Computed values

DFT (r2SCAN) gives AlCu2Ta (space group P4/mmm) a lowest zone-centre optic mode frequency (negative when imaginary) of 135.2 cm-1.
hybrid DFT (HSE06) gives In2Ga2PAs3 (space group P3m1) a calculated VBM–CBM gap of 0.56 eV.
PET-OMat-S (machine-learned potential) gives Sr4GeSeI2 (space group P2/m) a lowest zone-centre optic mode frequency (negative when imaginary) of 43.71 cm-1.
DFT (PBEsol) predicts that SnHg4Se5 (space group I4/mmm) has a lowest zone-centre optic mode frequency (negative when imaginary) of 24.09 cm-1.
hybrid DFT (HSE06) predicts that Ni4SrBa (space group Immm) has a calculated VBM–CBM gap of 0.00 eV.
DFT (r2SCAN) predicts that ZrHfCB (space group P4/mmm) has a density of states N(E) averaged over approximately E_F ± 0.2 eV of 0.347 states/eV per atom, an average Fermi velocity of 7.031 10⁵ m/s, an isotropic shear modulus μ (Hill approximation) of 131.3 GPa, an E_Hill of 323.8 GPa, a second-order elastic constant C11 of 364.1 GPa and a second-order elastic constant C12 of 149.6 GPa.
DFT (r2SCAN) predicts that L12 Co3Nb has a lowest zone-centre optic mode frequency (negative when imaginary) of 197.0 cm-1.
EAM (force field) gives D019 WCo3 (space group P63/mmc) (+3% biaxial strain in the (10-10) plane) a lowest zone-centre optic mode frequency (negative when imaginary) of 59.85 cm-1.
DFT (PBEsol) gives In (space group I4/mmm) (+2% uniaxial strain along [001], other dimensions held) a density of states N(E) averaged over approximately E_F ± 0.2 eV of 0.431 states/eV per atom, an average Fermi velocity of 15.30 10⁵ m/s, an isotropically averaged Drude plasma energy of 10.34 eV, an intraband plasma energy for polarisation parallel to the basal plane of 10.26 eV, an intraband plasma frequency ω_p (E ∥ c) of 10.51 eV and a product of resistivity and electron mean free path, averaged over directions of 7.514 10⁻¹⁶ Ω m². When unstrained In (I4/mmm) is measured, the plasma energy is 10.9 eV (unrestricted Drude plus two-Lorentz fit).
PET-OMAD-S (machine-learned potential) gives In2TeS4 (space group I4/m) a second-order elastic constant C44 of 13.30 GPa, a Poisson's ratio (Voigt–Reuss–Hill average) of 0.186, a longitudinal acoustic velocity (polycrystalline average) of 3.070 km/s, a transverse acoustic velocity v_T in polycrystalline form of 1.906 km/s and a Debye characteristic temperature from elastic data of 213.7 K.
DFT (r2SCAN) gives Ta4W3Nb2 (space group P-3m1) (remark: without LO-TO splitting) a top zone-centre optical mode of 221 cm-1.
DFT (r2SCAN) gives AlPt2TiCa (space group I-4m2) a phonon-limited in-plane resistivity ρ_ab at room temperature of 50.15 uOhm cm, a phonon-induced electrical resistivity in the c direction at room temperature of 81.91 uOhm cm, a total EPC strength λ of 0.545 and an electron mean free path (EMFP) at room temperature of 2.821 nm.
GW (G₀W₀@r²SCAN) gives ZnCdMgSe3 (space group R3m) a calculated smallest valence-to-conduction band gap at the same k-point of 2.409 eV.
MACE-MPA-0 (machine-learned potential) predicts that Zn2CdMgS4 (space group R3m) has a volume of 22.4 Å³/atom.
AM05 gives GaCuCaSr (space group Amm2) a formation enthalpy of -0.19 eV atom⁻¹.
DFT (PBEsol) gives PbSiGe2 (space group C2/m) (+3% uniaxial strain along [010], other dimensions held) (remark: without LO-TO splitting) a top zone-centre optical mode of 354 cm-1.
DFT (r2SCAN) gives Ba3Sc4O9 (space group R-3) a volume of 14.4 Å³/atom.
DFT (PBEsol) gives Al3Cu2Co (space group C2/m) (remark: doubtful: the cell and its end members may not have kept one structure) an enthalpy of mixing ΔH_mix from the Pm-3m end members CoAl and CuAl of -31.41 meV atom⁻¹.
GFN1-xTB (tight binding) predicts that NbPtSe4 (space group P2/m) has a density of states N(E) averaged over approximately E_F ± 0.2 eV of 1.108 states/eV per atom, an isotropic shear modulus μ (Hill approximation) of 21.19 GPa, an E_Hill of 57.48 GPa and a Poisson's ratio (Voigt–Reuss–Hill average) of 0.356.
HSEsol predicts that ZnFeY2C (space group P4/mmm) has a calculated VBM–CBM gap of 0.00 eV.
r²SCAN+D3(BJ)+SOC gives Mo3Nb2Ti (space group Cmmm) a density of states N(E) averaged over approximately E_F ± 0.2 eV of 0.851 states/eV per atom.
DFT (r2SCAN) gives Au9Pt2Ni (space group C2/m) a longitudinal acoustic velocity (polycrystalline average) of 3.366 km/s, a transverse acoustic velocity v_T in polycrystalline form of 1.217 km/s and a Debye characteristic temperature from elastic data of 161.4 K.
optB88-vdW predicts that WNb2Si6 (space group C222) (on the lattice of V2WSi6) has a density of states N(E) averaged over approximately E_F ± 0.2 eV of 0.309 states/eV per atom.
rVV10 predicts that HfSc2MgN4 (space group P2/m) has a density of states N(E) averaged over approximately E_F ± 0.4 eV of 0.061 states/eV per atom.
DFT (PBEsol) gives Pb2NaKBr6 (space group R3) a formation enthalpy of -1.32 eV atom⁻¹.
r²SCAN+D3(BJ) gives HRhS2 (space group Pmn2_1) (+2% biaxial strain in the (010) plane) a strain energy of 7.045 meV atom⁻¹ and a mean biaxial stress (tension positive) of 3.540 GPa.
PET-OMAD-S (machine-learned potential) gives TaBaO3 (space group Pm-3m) an isotropic shear modulus μ (Hill approximation) of 95.01 GPa, an E_Hill of 244.7 GPa, a second-order elastic constant C11 of 377.8 GPa, a second-order elastic constant C12 of 99.60 GPa, a second-order elastic constant C44 of 73.30 GPa and a largest normal-mode wavenumber at the simulation cell's Brillouin-zone center of 749.7 cm-1.
HSE12 gives Hf5NbPd2 (space group I4/mmm) (remark: doubtful: it relaxed to a cell whose proportions differ from the given one's by over 8%) a calculated VBM–CBM gap of 0.00 eV.
SevenNet-l3i5 (machine-learned potential) gives Cu4Ca4SbAs3 (space group I4mm) a formation enthalpy of -0.72 eV atom⁻¹.
DFT (PBEsol) gives MoAl2 (space group Cmmm) a density of states N(E) averaged over approximately E_F ± 0.2 eV of 0.698 states/eV per atom, an isotropic shear modulus μ (Hill approximation) of 79.78 GPa, an E_Hill of 203.6 GPa, an isotropically averaged Drude plasma energy of 3.470 eV, a product of resistivity and electron mean free path, averaged over directions of 14.59 10⁻¹⁶ Ω m² and a Poisson's ratio (Voigt–Reuss–Hill average) of 0.276.
PBEsol+D3(BJ) predicts that Al2InP3 (space group Imm2) has a calculated VBM–CBM gap of 1.44 eV.
DFT (r2SCAN) predicts that GaAl2N3 (space group P-3m1) (+1% uniaxial strain along [11-20]) has a volume of 8.7 Å³/atom.